Compound, Space group, Functional, Shear modulus [GPa], Young's modulus [GPa], experimental value
zinc cobalt selenide Zn7CoSe8, F-43m, DFT-r2SCAN, 30, 77, -
MgZn7Sc4Ti8Ta4O40, P2, DFT-r2SCAN, 64, 172, -
zirconium carbide Zr11C8, C2/m, DFT-r2SCAN, 97, 235, -
Bi2OF4, Cmcm, r2SCAN+rVV10, 34, 91, -
cesium calcium bismuth antimonide Cs2Ca2BiSb, P4/nmm, r2SCAN+rVV10, 9, 23, -
V-Co-Ni compound VCoNi2, Cmcm, DFT-r2SCAN, 106, 275, -
Li2Mg3Al2Te2Se5, P-3m1, DFT-r2SCAN, 18, 45, -
Sc5GeSe5, C2/m, DFT-r2SCAN, 50, 123, -
tantalum niobium carbide TaNbC, P-3m1, DFT-r2SCAN, 129, 331, -
CaMg4O5, I4/m, DFT-r2SCAN, 114, 273, -
monoclinic europium(III) molybdate, -, DFT-r2SCAN, 31, 80, -
K-Zr-Bi compound KZrBi, I4/mmm, r2SCAN+rVV10, 17, 43, -
Ba16SrCu8Te7O48, P4/mmm, r2SCAN+U, 49, 128, -
LiGeSi3As4, P2/m, r2SCAN+rVV10, 19, 47, -
calcium copper silicide Ca3Cu4Si2, Cmmm, DFT-PBEsol, 29, 74, -
Li4Sc3Zr7Co8Cu3Sn6Sb4, Cm, DFT-r2SCAN, 73, 183, -
K-Pt-Zn compound K2Pt8Zn, R-3m, DFT-r2SCAN, 62, 163, -
hafnium titanium tin oxide Hf2TiSnO8, P2, DFT-r2SCAN, 81, 212, -
manganese tungsten sulfide MnW18S35, P3m1, r2SCAN+rVV10, 42, 102, -
Ca5MgMn11BeP12, P1, DFT-r2SCAN, 45, 110, -
thallium plutonium oxide Tl2PuO4, Pbam, DFT-r2SCAN, 15, 40, -
europium hafnium sulfide EuHfS3, Pnma, DFT-r2SCAN, 43, 109, -
ordered Ta1.5Nb0.5Si, Cmmm, DFT-PBEsol, 116, 297, -
Ti7Al13, Pmmm, DFT-r2SCAN, 84, 202, -
Sr2TbMoO6, C2/m, r2SCAN+U, 61, 162, -
Ti4W6O25, Cmcm, r2SCAN+U, 34, 90, -
Cr2O3, R-3c, r2SCAN+U, 120, 308, "shear modulus = 129 GPa, Young's modulus = 314 GPa (experimental value quoted through Pina et al.)"
Rb3Ga6Ge7As4, F-43m, r2SCAN+rVV10, 37, 89, -
zirconium selenide ZrSe, I41md, DFT-r2SCAN, 79, 195, -
As2Te2S, R-3m, r2SCAN+rVV10, 23, 58, -
palladium titanium oxide PdTi2O6, P42/mnm, r2SCAN+U, 99, 261, -
Ba-Co-Ga compound BaCoGa6, P4/mmm, DFT-r2SCAN, 34, 86, -